Compound & Space group & Case & Theory & Remark & Result & experiment \\
\hline
NbCoMo4 & Cmmm & - & r²SCAN+rVV10 & - & net moment 0.39 μB/atom & - \\
Ag2Al & C2/m & - & EAM (force field) & without LO-TO splitting & top optical phonon 243 cm-1 & - \\
Ba2SeTe & P4/mmm & - & GGA-PBEsol & - & lowest optical phonon at the zone centre (negative if imaginary) 44.71 cm⁻¹; mean electronic relative permittivity 5.962; long-wavelength refractive index (mean over directions) 2.442 & - \\
GeSi6C & R3m & +1.6% strain applied along the [1-100] axis & GGA-PBEsol & - & volume 18.2 Å³/atom & - \\
Sr4SnTe5 & I4/mmm & - & r²SCAN & without LO-TO splitting & top optical phonon 141 cm-1 & - \\
Cu4ZrS4 & I-42m & -0.8% biaxial strain in the (110) plane & HISS & - & calculated smallest direct gap 3.308 eV & - \\
LaLuO3 & Pnma & +2% strain applied along the [100] axis & HSE & - & calculated band gap 6.25 eV & unstrained LaLuO3 (perovskite, Pnma): optical gap 5.6 eV \\
BaY & P-3m1 & - & HSE03+SOC & - & density of states within about 0.2 eV of the Fermi level 1.351 states/eV per atom & - \\
TaSiGe & P4/nmm & - & GGA-PBEsol & - & bulk modulus 172 GPa & - \\
ZrMoS4 & R3m & - & optB88-vdW & - & volume 20.3 Å³/atom & - \\
2H-TaS2 & - & +1.5% strain applied along the [1-100] axis & r²SCAN+D3(BJ) & without LO-TO splitting & top optical phonon 406 cm-1 & unstrained TaS2 (2H, P63/mmc): highest zone-centre phonon 404 cm⁻¹ (single crystal, 300 K, Raman spectroscopy) \\
Rb2NbSeBr3Cl2 & Fmm2 & - & DFT-LDA & - & calculated smallest direct gap 0.978 eV & - \\
RbLi2VO4 & I-42m & on the lattice of KLi2VO4 & GGA-PBEsol & - & lowest optical phonon at the zone centre (negative if imaginary) 116.8 cm⁻¹; mean electronic relative permittivity 3.390; long-wavelength refractive index (mean over directions) 1.841; birefringence (extraordinary less ordinary index) 0.050 & - \\
K2ScInI4Br2 & P-1 & - & DFT-LDA & - & energy of formation -1.65 eV/atom & - \\
BaCu2O2 & I41/amd & at 3 GPa & TM & - & volume 15.6 Å³/atom & BaCu2O2 (I41/amd) at ambient pressure: volume 16.48 Å³/atom (diffraction) \\
Y2ZnIn & P4/mmm & +2.4% strain applied along the [001] axis & LAK & - & volume 25.9 Å³/atom & - \\
CdPb3S3Se & R3m & - & SevenNet-0 (machine-learned potential) & - & volume 33.7 Å³/atom & - \\
W3Mo3Rh2 & P-4m2 & - & PET-OMat-S (machine-learned potential) & - & lowest optical phonon at the zone centre (negative if imaginary) 92.75 cm⁻¹ & - \\
FeB-type HfSi & - & - & HISS & - & calculated band gap 0.00 eV & - \\
Be2Hg5Te7 & R3m & - & HSE & doubtful: it includes the strain energy of another functional's geometry & energy of formation -0.26 eV/atom & - \\
BaPtCu4 & P-6m2 & - & HSE & - & energy of formation -0.21 eV/atom & - \\
YHfNi4Ga2 & P-6m2 & - & r²SCAN+rVV10 & - & density of states within about 0.2 eV of the Fermi level 0.615 states/eV per atom & - \\
In5Al3P5As3 & P3m1 & - & DFT-LDA & - & calculated smallest direct gap 0.673 eV & - \\
Hg4SSeTe2 & I-42m & -2.4% uniaxial strain along [110] & Stillinger-Weber (force field) & - & lowest optical phonon at the zone centre (negative if imaginary) 51.06 cm⁻¹ & - \\
WMoO6 & R3m & under uniaxial strain of +2% in the [0001] direction, other dimensions fixed & ωB97X & - & calculated smallest direct gap 8.942 eV; energy relative to the unstrained cell 3.006 meV/atom; uniaxial stress, positive in tension 3.736 GPa & - \\
In3AlP3Sb & Cm & - & DD-r²SCANH & - & calculated band gap 0.93 eV & - \\
BaGa2SiSe6 & P1 & - & GGA-PBEsol & - & energy of formation -0.89 eV/atom & - \\
LuRhF6 & R-3 & - & WC & - & volume 14.8 Å³/atom & - \\
MgCdGe2As4 & I-4 & - & GGA-PBEsol & - & shear modulus (Hill average) 26.69 GPa; Young's modulus (Hill average) 69.53 GPa; elastic constant C11 86.40 GPa; elastic constant C12 46.34 GPa; elastic constant C13 47.60 GPa & - \\
ScGeTe3 & P-31m & - & rVV10+SOC & doubtful: the gap is so narrow that the bands may be crossed or inverted & calculated band gap 0.05 eV & - \\
SrCaZrPbO6 & R3 & -0.8% strain applied along the [1-100] axis & HSE & - & calculated band gap 3.93 eV & - \\
double perovskite NaLa2TaO6 & - & under uniaxial strain of +3% in the [100] direction, other dimensions fixed & HSE & - & calculated smallest direct gap 5.850 eV & - \\